Simulation summary

LaZnKH$_{6}$ (space group P3m1, #156), [0001], [1$\bar{1}$00] shear strain component = +3% | PBE0@PBE | calculated minimum direct band gap: 3.798 eV
Cu2In2S3Se (space group C2), on the lattice of Cu2Ga2S3Se | MS2 | calculated minimum direct band gap: 0.471 eV; vs experiment: CuInS1.5Se0.5 (alloy, I-42d): band gap = 1.3 eV (film, spray pyrolysis)
β-Si$_{3}$N$_{4}$, ε$_{biax}$ = +3% in the (11$\bar{2}$0) plane, all other strains zero | DFT-LDA | calculated minimum direct band gap: 3.907 eV; vs experiment: unstrained Si3N4 (c (cubic), Fd-3m): band gap = 4.8 eV
La$_{3}$Si$_{2}$N$_{3}$O$_{4}$ (space group I$\bar{4}$m2, #119) | GGA-PBE | calculated minimum direct band gap: 1.877 eV
ZrCoBi (space group F-43m) | GW (G₀W₀@PBE) | calculated minimum direct band gap: 1.718 eV
SnO$_{2}$ (space group Pbca, #61) | vdW-DF-cx | calculated minimum direct band gap: 1.012 eV; vs experiment: SnO2 (P42/mnm): band gap = 3.5 eV (approximate)
In3GaSe3S, sheet, +1.5% biaxial strain in its plane | r²SCAN | calculated minimum direct band gap: 1.806 eV
Ge$_{3}$Si$_{7}$ (space group Imm2, #44), (001) in-plane biaxial strain of -1.5% | HSE06@PBE | calculated minimum direct band gap: 1.512 eV
Sn$_{5}$CdMg$_{2}$O$_{8}$ (space group Pm, #6), P = 2 GPa | r²SCAN+D3(BJ) (remark: doubtful: the gap is so narrow that the bands may be crossed or inverted) | calculated minimum direct band gap: 1.056 eV
GeScSbSe$_{4}$ (space group I$\bar{4}$m2, #119) | r²SCAN (remark: doubtful: the gap is so narrow that the bands may be crossed or inverted) | calculated minimum direct band gap: 0.181 eV
KSbO3 (space group R-3) | PBE0@PBE | calculated minimum direct band gap: 5.124 eV
cubic double perovskite NbYBa$_{2}$O$_{6}$ | GW (G₀W₀@PBE) | calculated minimum direct band gap: 4.379 eV; vs experiment: band gap = 3.8 eV (powder, diffuse reflectance)
ZnCd$_{3}$Mg$_{2}$Te$_{6}$ (space group C222, #21), -0.5% strain applied along the [100] axis | HSE06@PBE | calculated minimum direct band gap: 1.990 eV
Sn$_{2}$RbKO$_{3}$ (space group R$\bar{3}$m, #166), (0001) in-plane biaxial strain of -0.8% | HSE06@PBE | calculated minimum direct band gap: 1.499 eV
M'-TaYO$_{4}$, +1% strain applied along the [010] axis | HSE06@PBE | calculated minimum direct band gap: 6.319 eV; vs experiment: unstrained TaYO4 (C2/c): band gap = 5.0 eV (transmittance)
BiSbTe$_{3}$ (space group P2$_{1}$/m, #11), (001) in-plane biaxial strain of -0.5% | HSE03 | calculated minimum direct band gap: 0.393 eV